[r²SCAN] (100)-oriented tetragonal intermetallic CrFe3Ir4 surface (I4/mmm), slab thickness = 7.5 Å (remark: doubtful): maximum site-projected spin moment = 3.164 μ_B
[PBEsol+U] trigonal Sn2NiF6 (tin nickel fluoride) (P-3), (10-10) facet, slab thickness = 10.1 Å: maximum site-projected spin moment = 1.800 μ_B
[r²SCAN+rVV10] ReCr2O6 (P42/mnm), (100) surface, 9.0 Å film: maximum site-projected spin moment = 2.538 μ_B
[r²SCAN] FeCuCa2O3S, (100) film, ~8 Å thick, outermost Fe replaced by Al: maximum site-projected spin moment = 3.864 μ_B
[HSE06] tetragonal Mg4CuO5 (magnesium copper oxide) (I4/mmm), (110) facet, slab thickness = 8.4 Å: maximum site-projected spin moment = 0.766 μ_B
[BEEF-vdW] β-zinc molybdate, As atom occupying a Zn lattice site (As_{Zn}), 1 of 4 replaced (remark: doubtful: differences from other cells or methods may come from unequal k-meshes, smearings or other settings): maximum site-projected spin moment = 0.689 μ_B
[HSE06] Na2UO3 (C2/m), (010) surface, 5.1 Å film: maximum site-projected spin moment = 1.113 μ_B
[PBEsol+SOC] cobalt(III) selenide (Co2Se3), (0001) film, ~10 Å thick, outermost Co replaced by Cr (remark: doubtful: a label or description may not fit the structure that was computed): maximum site-projected spin moment = 2.576 μ_B
[optB88-vdW] Mg2Co3CuO8 (R3m): maximum site-projected spin moment = 0.418 μ_B
[HSE06] monoclinic CaMnF6 (calcium manganese fluoride) (C2/m), (010) facet, slab thickness = 14.3 Å: maximum site-projected spin moment = 2.648 μ_B
[r²SCAN] monoclinic TlCuBiCl6 (thallium copper bismuth chloride) (C2), (100) facet, slab thickness = 13.8 Å: maximum site-projected spin moment = 0.579 μ_B
[B1WC] rhombohedral CaBi2ZrO6 (calcium bismuth zirconium oxide) (R3), neutral Zr on the Bi site (Zr_{Bi}) (site 2 of 2), supercell size: 30 atoms (remark: doubtful: differences from other cells or methods may come from unequal k-meshes, smearings or other settings): maximum site-projected spin moment = 0.393 μ_B
[HSE06] orthorhombic intermetallic Rb2CdPb (Cmcm), In atom occupying a Pb lattice site (In_{Pb}), 1 of 8 replaced (remark: doubtful: the result may have an error that comes from the set-up or the analysis): maximum site-projected spin moment = 0.157 μ_B
[LDA] trigonal RbMgCrF6 (rubidium magnesium chromium fluoride) (P312): maximum site-projected spin moment = 2.969 μ_B
[HSE06] CsVS2 (C2/c), (001) surface, 10.3 Å film: maximum site-projected spin moment = 2.105 μ_B
[HSE03] MnSbTe, sheet: maximum site-projected spin moment = 3.660 μ_B
[GAM] orthorhombic ScVO3 (scandium vanadium oxide) (Pnma), (001) facet, slab thickness = 10.0 Å: maximum site-projected spin moment = 1.892 μ_B
[r²SCAN] orthorhombic lithium manganese phosphate (LiMnPO4) (Cmcm) (remark: not the ground state): maximum site-projected spin moment = 4.399 μ_B [measured: LiMnPO4 (Pnma): ordered moment = 4.29 μB (for Mn)]
[HSEsol] hexagonal Rb2K4SbBi (P-6m2), Ba atom occupying a Rb lattice site (Ba_{Rb}) (next to 3 Bi and 6 K), 1 of 6 replaced: maximum site-projected spin moment = 0.011 μ_B
[PBEsol] rhombohedral Sr4HfO6 (strontium hafnium oxide) (R-3c), neutral H interstitial (H_{i}), supercell size: 44 atoms: maximum site-projected spin moment = 0.037 μ_B
[PBEsol+SOC] TlMo2O2Cl7 (P-1): maximum site-projected spin moment = 0.804 μ_B, maximum on-site orbital magnetic moment (absolute value) = 0.030 μ_B
[r²SCAN-L] tetragonal rubidium cobalt fluoride (RbCoF3) (P4/mmm): maximum site-projected spin moment = 2.676 μ_B [measured: RbCoF3 (phase not stated): ordered moment = 3 μB (for Co, 4.2 K)]
[HSE06] intermetallic Sr2Sn, (001) film, ~10 Å thick, outermost Sr replaced by Eu: maximum site-projected spin moment = 7.019 μ_B
[r²SCAN+rVV10] 4Hb-tantalum diselenide, Ni atom occupying a Ta lattice site (Ni_{Ta}) (site 2 of 2), 1 of 12 replaced (remark: doubtful): maximum site-projected spin moment = 1.069 μ_B
[PBEsol] rhombohedral InNiO3 (indium nickel oxide) (R3c), (11-20) facet, slab thickness = 5.2 Å: maximum site-projected spin moment = 0.694 μ_B
[HSE06] cubic manganese hexafluorotitanate (MnTiF6) (Fm-3m), (001) facet, slab thickness = 4.0 Å: maximum site-projected spin moment = 4.391 μ_B
[r²SCAN] orthorhombic CuCoGaO4 (copper cobalt gallium oxide) (Imma), Ge atom occupying a Co lattice site (Ge_{Co}), 1 of 4 replaced (remark: not the ground state): maximum site-projected spin moment = 2.768 μ_B
[r²SCAN] 15R-SiC (R3m), Mo substituting for Si (site 5 of 5), 5% Mo (remark: doubtful): maximum site-projected spin moment = 1.093 μ_B
[PBEsol] tetragonal Sr2FeAlO6 (strontium iron aluminum oxide) (P4/mmm), Zn atom occupying an Al lattice site (Zn_{Al}), 1 of 4 replaced: maximum site-projected spin moment = 2.350 μ_B
[MGGAC] monoclinic Cs7Fe4F15 (cesium iron fluoride) (P2_1/c): maximum site-projected spin moment = 3.745 μ_B
[r²SCAN] CaSnO3 (R-3), Re substituting for Sn, 1 in 8 (remark: doubtful): maximum site-projected spin moment = 1.735 μ_B
[HSE06] rhombohedral Fe2TlSnO6 (iron thallium tin oxide) (R3), Si atom occupying a Sn lattice site (Si_{Sn}), 1 of 4 replaced: maximum site-projected spin moment = 4.096 μ_B